DFT results

Within r²SCAN+rVV10, a sheet of S1 Se5 Sn3 (+1% biaxial strain in its plane) (remark: doubtful) is found to have an EA of 5.22 eV.

Within GGA-PBEsol, potassium strontium vanadium oxide (KSrVO₄) in #62 (remark: doubtful) is found to have a conduction-band effective mass of 5.69 m0.

Within GGA-PBE, SnSi3Ge4 in P-43m is found to have a calculated minimum direct band gap of 0.167 eV.

Within r²SCAN, IrAg3 in Cmmm (at 4 GPa) is found to have an electronic density of states near the Fermi level (within about 0.2 eV) of 0.571 states/eV per atom and an average Fermi velocity of 5.656 10⁵ m/s.

intermetallic Co₂Ag₃Cu₁₁ in #156 was studied in GGA-PBE, where its electronic density of states near the Fermi level (within about 0.4 eV) equals 0.655 states/eV per atom and its highest spin magnetic moment among all atomic sites equals 0.001 μB.

magnesium cadmium sulfide (MgCd₅S₆) in #156 was studied in HSE06@PBE, where its calculated energy band gap equals 2.32 eV.

C3 Ga5 N1 in #186 was studied in GGA-PBEsol (remark: doubtful), where its conduction-band effective mass equals 0.14 m0.

Within PET-OMAD-S (machine-learned potential), B32 LiIn is found to have an E_f of -0.31 eV atom⁻¹.

Within MACE-MPA-0 (machine-learned potential), TaTi2C2Si in P3m1 (remark: without LO-TO splitting) is found to have a maximum zone-center phonon frequency (no LO-TO splitting) of 652 cm⁻¹.

potassium sodium gallium telluride (KNaGa₂Te₄) in #97 (+2% uniaxial strain along [110], other dimensions held) was studied in GGA-PBEsol, where its E_strained − E_unstrained equals 1.387 meV per atom and its applied uniaxial stress (σ > 0 for tension) equals 0.736 GPa.

intermetallic Mn₃Fe₂Ni₅ in #123 was studied in GGA-PBE, where its E_f equals -0.01 eV atom⁻¹.

Within r²SCAN+rVV10, Re1 S2 Te2 Ti1 in #187 (at 1 GPa) is found to have a lattice parameter a of 3.434 Å, a cell length c of 12.87 Å, a ρ of 6.991 g/cm3 and a nearest-neighbor distance averaged over all atoms of 2.577 Å.

Cu1 O4 S1 in #31 was studied in GGA-PBE, where its average volume per atom equals 13.2 Å3/atom. When Cu1 O4 S1 (Pnma) is measured, the volume is 11.36 Å³/atom (diffraction).

Within GLLB-SC, ZrCl4 in P2/c (remark: doubtful) is found to have a directionally averaged hole effective mass (harmonic mean) of 1.956 m0.

Al2 As1 P1 in #160 (+2.4% biaxial strain in the (0001) plane) was studied in PBE0, where its calculated energy band gap equals 2.75 eV.

Within rev-vdW-DF2, AlP2N3 in C2/m is found to have an average volume per atom of 12.2 Å3/atom.

tantalum niobium nitride (TaNb₆N₇) in #166 was studied in AM05, where its electronic density of states near the Fermi level (within about 0.4 eV) equals 0.486 states/eV per atom.

tungsten molybdenum silicide (W₂MoSi₆) in #21 (-1% uniaxial strain along [001]) was studied in r²SCAN+rVV10, where its E_strained − E_unstrained equals 1.618 meV per atom and its applied uniaxial stress (σ > 0 for tension) equals -3.958 GPa.

Within DFT-LDA, Sb2 Sn2 Te5 in #160 (-1% biaxial strain in the (0001) plane) is found to have an average volume per atom of 31.3 Å3/atom.

Within PET-OMat-S (machine-learned potential), hafnium tantalum carbide (Hf₅TaC₄) in #156 is found to have an E_f of -0.71 eV atom⁻¹.

Within GGA-PBEsol, filled skutterudite LaFe₄P₁₂ (+0.5% biaxial strain in the (001) plane) is found to have an average volume per atom of 13.8 Å3/atom. Experimentally, unstrained LaFe4P12 (Im-3) has a volume of 14.13 Å³/atom (diffraction).

cubic TiO₂ in #225 was studied in MS2, where its conduction-band effective mass equals 0.85 m0. In the lab, TiO2 (anatase, I41/amd) shows an electron mass of 1 m_e (smallest effective mass, slightly oxygen-deficient).

zirconium hafnium oxide (Zr₃HfO₈) in #115 (+2.25% biaxial strain in the (001) plane, other dimensions held) was studied in GGA-PBE, where its E_strained − E_unstrained equals 19.52 meV per atom and its mean in-plane stress σ∥ (positive = tensile) equals 11.64 GPa.

Within GGA-PBE, TaTiCrC in P-3m1 (on the lattice of TaVCrC) is found to have an electronic density of states near the Fermi level (within about 0.2 eV) of 0.852 states/eV per atom.